First-principles data

Hf2Ta3WC6 [Cm], -1% biaxial strain in the (001) plane
functional: SevenNet-0 (machine-learned potential)
V/N: 11.4 Å^3/atom

MnFe2Pd2Ni7 [Pmm2], +1.6% uniaxial strain along [010]
functional: GGA-PBE
V/N: 12.1 Å^3/atom

tetragonal tungsten disilicide, (001)-plane biaxial strain: -2%
functional: GGA-PBEsol
V/N: 12.9 Å^3/atom
measured: unstrained WSi2 (I4/mmm): volume = 13.48 Å³/atom (diffraction)

Y2Sc5N7 [R-3m], (0001)-plane biaxial strain: +1%
functional: LDA
V/N: 11.9 Å^3/atom

YSc2Ga2N5 [Imm2]
functional: PET-OMAD-S+D3(BJ) (machine-learned potential)
V/N: 11.0 Å^3/atom

YSc2N3 [P-3m1], at 3 GPa
functional: PET-OMAD-S (machine-learned potential)
V/N: 12.0 Å^3/atom

Pb2ZrTiO6 (PZT 50/50) [Fm-3m]
functional: GGA-PBE
V/N: 13.5 Å^3/atom

Mo2VReS8 [Pmm2]
functional: PBE+D3(BJ)
V/N: 16.6 Å^3/atom

Cd2AsCl [R3m], (0001)-plane biaxial strain: +2.4%
functional: GGA-PBEsol
V/N: 29.3 Å^3/atom

RuCo [P3m1]
functional: GGA-PBE
V/N: 12.4 Å^3/atom

Hf5C2N3 [R-3m]
functional: SCAN
V/N: 11.7 Å^3/atom

Zn2SSe [P6_3mc]
functional: GGA-PBEsol
V/N: 20.8 Å^3/atom

TaVO5 [P2_1/m]
functional: PET-MAD-S 1.6 (machine-learned potential)
V/N: 12.9 Å^3/atom
measured: TaVO5 (Pnma): volume = 16.19 Å³/atom (diffraction)

In2GeSiO7 [Cm]
functional: PET-MAD-S 1.6+D3(BJ) (machine-learned potential)
V/N: 12.3 Å^3/atom

Nb3WO8 [Immm], -1.5% axial strain in the [010] direction
functional: GGA-PBEsol
V/N: 11.4 Å^3/atom

YLiOTe [P3m1]
functional: GGA-PBE
V/N: 21.5 Å^3/atom